DFT results

Mg-Ir-Rh-Al compound MgIrRhAl (space group F4̄3m, #216) | r2SCAN meta-GGA | softest optical mode frequency at q = 0 (negative if unstable): 181.0 cm⁻¹ | electron-phonon coupling constant λ: 0.107 | mean free path l_e of conduction electrons at 300 K: 46.39 nm
Al₄AsGaSb₄ (space group R3m, #160), -3% biaxial strain in the (0001) plane | DFT (PBEsol) | strain-induced change in total energy: 19.25 meV per atom | mean in-plane stress (negative in compression): -3.834 GPa
AlBGa₂P₄ (space group P3m1, #156), +1.5% biaxial strain in the (10-10) plane | r2SCAN+rVV10+SOC | volume per atom: 18.5 Å³/atom
rubidium zinc arsenide (RbZnAs) (space group P6̄m2, #187) | PBEsol+D3(BJ) | theoretical direct gap E_g,dir: 0.520 eV
tetrataenite (FeNi) | EAM (force field) | volume per atom: 10.3 Å³/atom [experimental value: volume 11.49 Å³/atom (diffraction)]
Sr-Pd-Al compound Sr₂PdAl₃ (space group P6̄m2, #187) | HSE06 hybrid DFT | formation enthalpy: -0.43 eV per atom
titanium tantalum tungsten nitride (Ti₂TaWN₂) (space group P4mm, #99) | PET-MAD-S 1.6 (machine-learned potential) | K_0: 191 GPa
barium thallium vanadium oxide (Ba₂TlVO₆) (space group Fm3̄m, #225) | r2SCAN meta-GGA (remark: doubtful: two programs disagree under PBEsol) | softest optical mode frequency at q = 0 (negative if unstable): 27.84 cm⁻¹
cadmium sulfide (CdS) (space group I4/m, #87) | HSE06 hybrid DFT | softest optical mode frequency at q = 0 (negative if unstable): 36.61 cm⁻¹
AsBi₂Cd₃Sb₃Sn₃ (space group Cm, #8) | r2SCAN meta-GGA | average distance from As to its 4 nearest neighbors: 2.586 angstrom | average distance from Bi to its 4 nearest neighbors: 2.841 angstrom
AlB (space group R3m) | HISS | theoretical electronic band gap: 0.00 eV
Ag2Ga2S3Te (space group C2), +3% biaxial strain in the (001) plane | r2SCAN meta-GGA | volume per atom: 24.1 Å³/atom
lanthanum gold silicide (LaAuSi) (space group I4̄m2, #119) | MACE-MPA-0 (machine-learned potential) | K_0: 81 GPa
GeS₂Se₂Zr (space group P3̄m1, #164) | rVV10 (remark: without LO-TO splitting) | maximum zone-center phonon frequency (no LO-TO splitting): 322 cm⁻¹
gallium aluminum nitride (Ga₂AlN₃) (space group I4̄m2, #119), +1.6% uniaxial strain along [110] | LC-ωPBE | theoretical electronic band gap: 9.20 eV [experimental value: Ga2AlN3 (alloy, P63mc): band gap 4.09 eV (film, photoluminescence peak)]
K₂S₃SeSnTh (space group Pm, #6) | DFT (PBEsol) (remark: doubtful) | hole effective mass (harmonic mean over directions): 0.568 m0